Computed values

vanadium in Im-3m, no. 229 | PBE0 | total magnetic moment per atom 0.72 μ_B/atom
Pb3Bi2S6 in Cmcm | revPBE+D3 | elastic stiffness c33 98.0 GPa | elastic stiffness c44 11.9 GPa | elastic stiffness c66 41.9 GPa
cerium hexaboride in Pm-3m, no. 221 | rVV10 | aggregate shear modulus 118 GPa | polycrystalline elastic modulus E 289 GPa | orientation-averaged Poisson's ratio 0.225 | elastic stiffness c11 481 GPa | elastic stiffness c12 22.4 GPa | elastic stiffness c13 22.4 GPa [experiment: C11 473 GPa (CsCl-type), C12 16 GPa (CsCl-type)]
rock-salt rubidium fluoride | vdW-DF3-opt2 | aggregate shear modulus 15.2 GPa | polycrystalline elastic modulus E 39.1 GPa | orientation-averaged Poisson's ratio 0.288 | elastic stiffness c11 68.4 GPa | elastic stiffness c12 12.0 GPa | elastic stiffness c13 12.0 GPa [experiment: shear modulus 12.7 GPa, Young's modulus 33.35 GPa (NaCl structure, polycrystal, 298 K, Voigt-Reuss-Hill average of single-crystal constants, from single-crystal elastic constants), Poisson's ratio 0.299 (NaCl structure, polycrystal, 298 K, Voigt-Reuss-Hill average of single-crystal constants, from single-crystal elastic constants), C11 55.3 GPa (295 K), C12 14 GPa (295 K)]
pyrite cobalt disulfide | r²SCANh | cell parameter a 5.553 Å [experiment: a = 5.535 Å]
NaCl-type rubidium iodide | vdW-DF-cx (remark: without LO-TO splitting) | top zone-centre optical mode 76 1/cm [experiment: RbI (Fm-3m): highest zone-centre phonon 76 cm⁻¹ (film, far-infrared transmission)]
gadolinium orthoferrite perovskite | LDA | ΔE<sub>f</sub> -2.69 eV atom⁻¹ [experiment: formation enthalpy -1370 kJ/mol, or -2.83 eV/atom (compiled experimental thermochemistry)]
columbite nickel niobate | revPBE | ΔE<sub>f</sub> -2.08 eV atom⁻¹
rock-salt ytterbium telluride | HSEsol | zone-center TO phonon frequency 110 1/cm [experiment: zone-centre TO phonon 98 cm⁻¹ (IR)]
chromia in R-3c, no. 167 | r²SCAN+D4 | calculated E<sub>g</sub> (direct) 2.64 eV [experiment: Cr2O3 (corundum, R-3c): smallest direct gap 3.2 eV (film, 300 K, UV-Vis-IR absorption)]
cohenite (iron carbide) | r²SCAN0 | volume 10.5 Å3/atom [experiment: volume 9.67 Å³/atom (100 K, diffraction)]
bismuth tantalate in Pnna, no. 52 | r²SCAN | low-frequency dielectric constant 52.2 [experiment: BiTaO4 (phase not stated): static permittivity 43.5 (ceramic, at microwave frequency)]
SrSn<sub>2</sub>Se<sub>4</sub> in Fdd2, no. 43 | BLYP (remark: it relaxed far from the starting structure) | volume 34.8 Å3/atom [experiment: volume 28.99 Å³/atom (293 K, diffraction)]
rhombohedral perovskite cesium germanium iodide, cell and ions relaxed in r2SCAN+rVV10 | G₀W₀@PBE | calculated E<sub>g</sub> (direct) 1.29 eV [experiment: band gap 1.53 eV]
tetragonal cerium dicarbide | revPBE | ΔE<sub>f</sub> -0.16 eV atom⁻¹ [experiment: formation enthalpy -97.1 kJ/mol (tetragonal, 298 K)]
zinc-blende boron antimonide | r²SCAN+rVV10, corrected for spin-orbit coupling | ΔE<sub>f</sub> 0.30 eV atom⁻¹
zinc bromide in I4<sub>1</sub>/acd, no. 142 | r²SCAN+D3 | ΔE<sub>f</sub> -1.01 eV atom⁻¹ [experiment: formation enthalpy -327.8 kJ/mol (298 K)]
cubic rubidium borohydride in F-43m, no. 216 | RPBE | volume 16.2 Å3/atom
B1 tantalum carbide | r²SCAN | volume 11.1 Å3/atom [experiment: volume 11.04 Å³/atom (diffraction)]
Co2MnGe in Fm-3m | MS2 | total magnetic moment per atom 1.25 μ_B/atom [experiment: saturation moment per atom 1.278 μB (saturation magnetisation)]
europium(II,III) sulfide in I-43d, no. 220 | B3LYP | ΔE<sub>f</sub> -1.99 eV atom⁻¹
double perovskite Ca<sub>2</sub>AlNbO<sub>6</sub> | revPBE | volume 11.6 Å3/atom
SiS2-type beryllium chloride | HSEsol | calculated E<sub>g</sub> (direct) 7.90 eV
α-calcium silicon nitride | PBE | ΔE<sub>f</sub> -1.21 eV atom⁻¹